First-principles data

At the DFT (r2SCAN) level, InGa3O6 (R-3) shows a total magnetic moment per atom of 0.00 μB per atom. According to DFT (r2SCAN), Y7O6F9 (P2/c, monoclinic) has a total magnetic moment per atom of 0.00 μB per atom. At the r2SCAN+U level, CrBaP2O7 (P-1, triclinic) shows a total magnetic moment per atom of 0.00 μB per atom. At the r2SCAN+rVV10 level, SnCdI6 (R3, rhombohedral) shows a total magnetic moment per atom of 0.00 μB per atom. At the HSE06+D3 level, BSF (Pnnm, orthorhombic) shows a total magnetic moment per atom of 0.00 μB per atom. According to r2SCAN+rVV10, CdPrCsS3 (Cmcm, orthorhombic) (remark: 4f moments left out) has a total magnetic moment per atom of 0.00 μB per atom. According to DFT (PBEsol), Sr4Al2Ir2SbAsO6 (P4mm) has a total magnetic moment per atom of 0.00 μB per atom. At the DFT (r2SCAN) level, Nb2TaK3B6O18 (Pmn21, orthorhombic) shows a total magnetic moment per atom of 0.00 μB per atom. According to DFT (PBEsol), V3NbO (P4/mmm, tetragonal) has a total magnetic moment per atom of 0.00 μB per atom. At the DFT (r2SCAN) level, ZnHgKF6 (F-43m, cubic) (remark: the magnetic order is undecided) shows a total magnetic moment per atom of 0.03 μB per atom. According to DFT (PBEsol), Co6MgGe2Si4 (P6/mmm, hexagonal) has a total magnetic moment per atom of 0.00 μB per atom. According to r2SCAN+rVV10, SrPb(BO3)2 (R-3) has a total magnetic moment per atom of 0.00 μB per atom. At the DFT (r2SCAN) level, BaC18H (P-6, hexagonal) shows a total magnetic moment per atom of 0.00 μB per atom. At the DFT (r2SCAN) level, Hf3TlN (Cmcm) shows a total magnetic moment per atom of 0.00 μB per atom. At the DFT (r2SCAN) level, ErCo2B2C (I4/mmm) (remark: 4f moments left out) shows a total magnetic moment per atom of 0.00 μB per atom. Experiment gives it a saturation moment per atom of 1.167 μB (polycrystal, in a saturating field, 1.4 K, high-field magnetization). At the r2SCAN+rVV10 level, Zn2Ir (Cmmm, orthorhombic) shows a total magnetic moment per atom of 0.00 μB per atom.